Calculated properties

At the PBEsol level, In2AlN3 [#164] (+1.5% shear, axes [0001] and [11-20]) (remark: without LO-TO splitting) shows a highest phonon wavenumber at q = 0 (without LO–TO splitting) of 606 1/cm.
According to LDA, Ti2VC3 [#139] (remark: without LO-TO splitting) has a highest phonon wavenumber at q = 0 (without LO–TO splitting) of 716 1/cm.
At the r²SCAN level, Ta2NbN3 [#174] (remark: without LO-TO splitting) shows a highest phonon wavenumber at q = 0 (without LO–TO splitting) of 682 1/cm.
According to PET-OMAD-S (machine-learned potential), CaSr2Bi2 [#164] (remark: without LO-TO splitting) has a highest phonon wavenumber at q = 0 (without LO–TO splitting) of 134 1/cm.
According to PET-OMat-S (machine-learned potential), CoB [#221] (remark: without LO-TO splitting) has a highest phonon wavenumber at q = 0 (without LO–TO splitting) of 332 1/cm.
According to r²SCAN, B2 MgLa [Pm-3m] (+1% uniaxial strain along [001]) (remark: without LO-TO splitting) has a highest phonon wavenumber at q = 0 (without LO–TO splitting) of 200 1/cm.
At the PET-OMAD-S (machine-learned potential) level, TaNbMo2 [#35] (remark: without LO-TO splitting) shows a highest phonon wavenumber at q = 0 (without LO–TO splitting) of 236 1/cm.
According to PBEsol, ScInN2 [#115] (under uniaxial strain of +1.2% in the [001] direction) (remark: without LO-TO splitting) has a highest phonon wavenumber at q = 0 (without LO–TO splitting) of 592 1/cm.
According to MACE-MPA-0 (machine-learned potential), Ti2Cd [#139] (ε_biax = +1.6% in the (001) plane) (remark: without LO-TO splitting) has a highest phonon wavenumber at q = 0 (without LO–TO splitting) of 262 1/cm.
At the rigid-ion Morse (force field) level, MgZnO2 [#166] (under uniaxial strain of -0.8% in the [1-100] direction) (remark: without LO-TO splitting) shows a highest phonon wavenumber at q = 0 (without LO–TO splitting) of 709 1/cm.
According to r²SCAN, AgCuAl3 [#156] (remark: without LO-TO splitting) has a highest phonon wavenumber at q = 0 (without LO–TO splitting) of 340 1/cm.
According to EAM (force field), hcp Ru [#194] (pressurized to 3 GPa) (remark: without LO-TO splitting) has a highest phonon wavenumber at q = 0 (without LO–TO splitting) of 314 1/cm.
At the PBEsol level, B1 LiF (pressurized to 12 GPa) (remark: without LO-TO splitting) shows a highest phonon wavenumber at q = 0 (without LO–TO splitting) of 415 1/cm. When LiF (Fm-3m) at ambient pressure is measured, the highest zone-centre phonon is 305.2 cm⁻¹.
According to PBEsol, rock-salt CaO (pressurized to 16 GPa) (remark: without LO-TO splitting) has a highest phonon wavenumber at q = 0 (without LO–TO splitting) of 353 1/cm. In experiments on CaO (Fm-3m) at ambient pressure, the highest zone-centre phonon is 311 cm⁻¹.
According to PBEsol, B4 ZnO (ε_biax = -2.4% in the (0001) plane) (remark: without LO-TO splitting) has a highest phonon wavenumber at q = 0 (without LO–TO splitting) of 563 1/cm. Experiment gives ZnO (P63mc) a highest zone-centre phonon of 552 cm⁻¹ (the silent B1 mode, at 10 K, by inelastic neutron scattering, on a single crystal).
According to PBEsol, Li2O [#225] (ε_biax = -3% in the (001) plane) (remark: without LO-TO splitting) has a highest phonon wavenumber at q = 0 (without LO–TO splitting) of 588 1/cm. Experiment gives unstrained Li2O (antifluorite, Fm-3m) a highest zone-centre phonon of 520 cm⁻¹ (powder, Raman spectroscopy).
At the PBEsol level, hcp Hf [P63/mmc] (remark: without LO-TO splitting) shows a highest phonon wavenumber at q = 0 (without LO–TO splitting) of 105 1/cm.
According to PBEsol, NaPCO [#160] (remark: without LO-TO splitting) has a highest phonon wavenumber at q = 0 (without LO–TO splitting) of 1824 1/cm.
According to PBEsol, InSb-I (remark: without LO-TO splitting) has a highest phonon wavenumber at q = 0 (without LO–TO splitting) of 173 1/cm. In experiments on it, the highest zone-centre phonon is 180 cm⁻¹ (zinc blende, Raman spectroscopy).
At the PBEsol level, NaNCO [#160] (ε_biax = +0.5% in the (0001) plane) (remark: without LO-TO splitting) shows a highest phonon wavenumber at q = 0 (without LO–TO splitting) of 2265 1/cm.
At the PET-OMAD-S (machine-learned potential) level, wurtzite BP [#186] (pressurized to 16 GPa) (remark: without LO-TO splitting) shows a highest phonon wavenumber at q = 0 (without LO–TO splitting) of 863 1/cm. Measurements on BP (zinc blende, F-43m) at ambient pressure find a highest zone-centre phonon of 794 cm⁻¹ (300 K, Raman scattering).
According to PET-OMAD-S (machine-learned potential), VZn3 [#221] (pressurized to 8 GPa) (remark: without LO-TO splitting) has a highest phonon wavenumber at q = 0 (without LO–TO splitting) of 307 1/cm.
According to PET-OMAD-S (machine-learned potential), Zr2VCN2 [#107] (remark: without LO-TO splitting) has a highest phonon wavenumber at q = 0 (without LO–TO splitting) of 670 1/cm.
At the SevenNet-0 (machine-learned potential) level, Nb3ZrN4 [P-6m2] (remark: without LO-TO splitting) shows a highest phonon wavenumber at q = 0 (without LO–TO splitting) of 595 1/cm.